| Crystal | Space group | Case | Method | Remark | Result | experiment |
|---|---|---|---|---|---|---|
| ZrSnPtSe6 | R3 | -0.8% biaxial strain in the (0001) plane | rev-vdW-DF2 | - | lattice parameter a 6.463 angstrom; lattice parameter c 18.39 angstrom; density 6.580 g/cc; mean NN distance 2.585 angstrom; shortest bond length from Sn to its first coordination sphere 2.712 angstrom; longest Sn–neighbour distance in the first coordination sphere 2.743 angstrom | - |
| WMo | Cmmm | +1% biaxial strain in the (001) plane | GGA-PBE | doubtful: the k-mesh, or the interpolation on it, may be too coarse | electronic DOS in a window of about ±0.2 eV centered on the Fermi energy 0.551 states/eV per atom | - |
| In2PAs | P3m1 | - | GGA-PBE | - | volume 28 Å^3/atom | - |
| In4PAsSb2 | Cm | - | GGA-PBEsol | - | mean In-site bond distance (CN = 4) 2.709 angstrom | - |
| strontium ruthenium tin oxide Sr2RuSnO6 | I4/m | - | MACE-MPA-0 (machine-learned potential) | - | E_form -2.1 eV per atom | - |
| Pd2Se3S | P21 | - | DFT-LDA | doubtful | electronic DOS in a window of about ±0.4 eV centered on the Fermi energy 0.242 states/eV per atom | - |
| LuSi2NbO8 | I-4m2 | - | DFT-LDA | - | volume 11 Å^3/atom | - |
| In4GaAs2Sb3 | Cm | - | PBE+D3(BJ) | - | volume 31 Å^3/atom | - |
| tetragonal BaTiO3 | P4mm | - | r²SCAN | - | volume 13 Å^3/atom | volume = 12.86 Å³/atom (diffraction) |
| WMo3Se2Te6 | P3m1 | - | rVV10 | - | E_form -0.2 eV per atom | - |
| PbCaV2O6 | P4/mmm | - | GGA-PBE | - | electronic DOS in a window of about ±0.2 eV centered on the Fermi energy 0.340 states/eV per atom; spin polarization near EF 10.65 % | - |
| tin cadmium selenide SnCdSe2 | - | two-dimensional structure | WC | - | harmonic mean of the directional hole effective masses 0.666 m₀ | - |
| Hf2Ru2AsP | P-6 | (0001) biaxial strain, ε = -2% | DFT-LDA | - | volume 15 Å^3/atom | - |
| Hg5S4Se | I-4m2 | - | Stillinger-Weber (force field) | - | volume 26 Å^3/atom | - |
| Mg2CdSnS4 | Pmm2 | - | rev-vdW-DF2 | doubtful | harmonic mean of the directional hole effective masses 0.592 m₀ | - |
| cadmium zinc telluride Cd2ZnTe3 | I-4m2 | (001) biaxial strain, ε = -2% | PW91 | - | ΔE vs. the undeformed cell 3.708 meV atom⁻¹; half-trace of the in-plane stress tensor (compression negative) -0.885 GPa | - |
| KFe2BiAs | I4mm | +2.25% biaxial strain in the (100) plane | r²SCAN | - | theoretical electronic band gap 0.0 eV | - |
| In | C2/m | - | GGA-PBEsol | - | electronic DOS in a window of about ±0.4 eV centered on the Fermi energy 0.465 states/eV per atom | - |
| In2Te2S | - | two-dimensional structure | GGA-PBE | - | electronic DOS in a window of about ±0.2 eV centered on the Fermi energy 0.367 states/eV per atom | - |
| gold aluminum iodide AuAlI4 | R-3m | at p = 0.5 GPa | PBE+D3(BJ) | - | electronic DOS in a window of about ±0.2 eV centered on the Fermi energy 0.852 states/eV per atom | - |
| PbCO4 | P4/nbm | - | r²SCAN | - | electronic DOS in a window of about ±0.4 eV centered on the Fermi energy 0.665 states/eV per atom | - |
| Mo2SbS2 | P21/m | - | GGA-PBEsol | - | electronic DOS in a window of about ±0.2 eV centered on the Fermi energy 0.323 states/eV per atom | - |
| In4Se3S | Pm | - | PBE+D3(BJ) | without LO-TO splitting | highest optical phonon frequency at Γ 270 1/cm | - |
| molybdenum boride MoB4 | Pnnm | lattice fixed to that of CrB4 | r²SCAN+rVV10 | - | electronic DOS in a window of about ±0.4 eV centered on the Fermi energy 0.067 states/eV per atom | - |
| PdNi3SiGe3 | Pm | - | SevenNet-0 (machine-learned potential) | without LO-TO splitting | highest optical phonon frequency at Γ 350 1/cm | - |
| InGaPAs | P3m1 | - | GGA-PBEsol | - | E_form -0.2 eV per atom | - |
| Co3Cu2 intermetallic | P-3m1 | under uniaxial strain of +3.6% in the [0001] direction | MACE-MPA-0 (machine-learned potential) | - | volume 12 Å^3/atom | - |
| NiAs2 | C2/c | - | GGA-PBEsol | - | lattice parameter a 6.598 angstrom; b 5.924 angstrom; lattice parameter c 5.935 angstrom; density 6.766 g/cc; mean NN distance 2.284 angstrom; ∠(a, c) of the conventional cell 118.1 deg | NiAs2 (rammelsbergite, Pnnm): density = 7.091 g/cm³ (X-ray density) |
| MgLi3 intermetallic | P63/mmc | - | PET-OMat-S (machine-learned potential) | - | frequency of the lowest Γ-point optical mode (negative values denote imaginary frequencies) 72.37 1/cm | - |
| HfZr2TiO8 | Pm | -1.5% biaxial strain in the (100) plane | GGA-PBEsol | - | ΔE vs. the undeformed cell 6.270 meV atom⁻¹; half-trace of the in-plane stress tensor (compression negative) -5.772 GPa | - |
| aluminum indium gallium oxide AlInGa2O6 | R3 | - | GGA-PBEsol | - | elastic constant C33 307.7 GPa; elastic constant C44 80.07 GPa; ν (Hill average) 0.300; longitudinal acoustic velocity (polycrystalline average) 7.240 km s⁻¹; speed of sound (shear waves, polycrystal) 3.870 km s⁻¹; elastic-constant Debye temperature TD 595.8 K | - |
| Ba2ZrPbO6 | Fm-3m | - | GGA-PBE | without LO-TO splitting | highest optical phonon frequency at Γ 707 1/cm | - |